Calculated properties

With DFT (r2SCAN), we obtain for Ba₃HfTi₂O₉ (No. 25) ((001) biaxial strain, ε = +1.6%) a longest distance from Hf to its first shell of neighbours of 2.141 Å and a strain normal to the (001) plane of -1.250 %.
Calculations on Ta₂AsP (No. 44) ((001) biaxial strain, ε = -3%) with MS2 yield a computed band gap of 0.00 eV.
With DFT (PBE), we obtain for Ta3AlC2 (P63/mmc) (+2% biaxial strain in the (0001) plane, other dimensions held) a density of states within about 0.4 eV of the Fermi level of 0.262 states/eV per atom, an energy relative to the unstrained cell of 18.02 meV/atom and a mean in-plane stress, positive in tension of 10.10 GPa.
Calculations on Sc₂GaAlN₄ (No. 44) (uniaxially strained by +1.5% along [010], zero transverse strain) with DFT (PBE) yield a computed smallest direct gap of 0.781 eV.
Calculations on La₃Si₂ (No. 127) with DFT (LDA) yield a formation energy of -0.64 eV per atom.
Calculations on TiVGe₂ (No. 47) with PET-MAD-S 1.6 (machine-learned potential) yield a bulk modulus of 128 GPa.
With DFT (PBE), we obtain for Zn2SSe (P-4m2) a lattice constant a of 3.954 Å, a lattice constant c of 5.588 Å, a density of 4.596 g/cm³, a mean distance to the nearest neighbour of 2.400 Å, a shortest distance from Se to its first shell of neighbours of 2.464 Å and a longest distance from Se to its first shell of neighbours of 2.464 Å.
Calculations on Zr₈O₁₃ (No. 148) with DFT (PBE) yield a volume of 14.7 Å³ per atom.
Calculations on Au₂In (No. 194) with DFT (PBE) yield a density of states within about 0.2 eV of the Fermi level of 0.247 states/eV per atom.
With DFT (PBE), we obtain for ZrTiO₄ (No. 65) ((100) biaxial strain, ε = -0.8%) a lowest optical phonon at the zone centre (negative if imaginary) of -173.3 cm⁻¹, a mean electronic relative permittivity of 6.422 and a long-wavelength refractive index (mean over directions) of 2.534. When ZrTiO4 (Pbcn) is measured, the refractive index is 2.2 (film, at 500 nm).
Calculations on WZ InP with DFT (PBEsol) yield a density of 4.770 g/cm³, a mean distance to the nearest neighbour of 2.543 Å, a lattice constant a of 4.149 Å, a lattice constant c of 6.808 Å and a mean distance from the P site to its 4 nearest neighbours of 2.545 Å. As measured, InP (P63mc) has a = 4.142, c = 6.801 Å (nanostructure, X-ray diffraction). As measured, InP (zincblende, F-43m) has a density of 4.8 g/cm³.
Calculations on SrSi₂ (No. 191) with DFT (PBEsol) yield a bulk modulus of 57 GPa. Experiment gives SrSi2 (SrSi2 type, P4332) a bulk modulus of 50.3 GPa.
With DFT (r2SCAN), we obtain for KYTi₂O₆ (No. 123) (at 1.5 gigapascals) a computed band gap of 2.16 eV.
Calculations on MgZnO₂ (No. 156) ((101̄0) biaxial strain, ε = -1%) with PBE0@PBE yield a computed band gap of 4.96 eV. As measured, Mg0.5Zn0.5O (alloy) has a band gap of 4.5 eV (film).
Calculations on Al (+2% strain applied along the [111] axis) with DFT (PBEsol) yield a volume of 16.3 Å³ per atom. As measured, unstrained Al (Fm-3m) has a volume of 16.60 Å³/atom (diffraction).
Calculations on LuGaO₃ (No. 194) (with the lattice vectors of LuAlO₃) with DFT (r2SCAN) yield a mean electron effective mass of 0.35 electron masses.